DFT results

Task: estimate the PBE result for Ge3 Hf3 N8 (R3).
Answer: lowest zone-centre optic mode frequency (negative when imaginary) 58.87 1/cm

Task: estimate the MACE-MPA-0 (machine-learned potential) result for Ga1 In1 Se3 (R32).
Answer: single-crystal elastic constant C44 4.21 GPa

Q: What does PET-OMAD-S (machine-learned potential) give for ordered In0.8Ga0.2N (Imm2) (remark: without LO-TO splitting)?
A: The top zone-centre optical mode is 610 1/cm.

Task: estimate the SevenNet-0 (machine-learned potential) result for cubic CsCdCl3 (Pm-3m).
Answer: formation energy -1.56 eV atom⁻¹
Experimentally, CsCdCl3 (6-layer polytype, P63/mmc) has a formation enthalpy of -873 kJ/mol (powder, 298.1 K, solution calorimetry).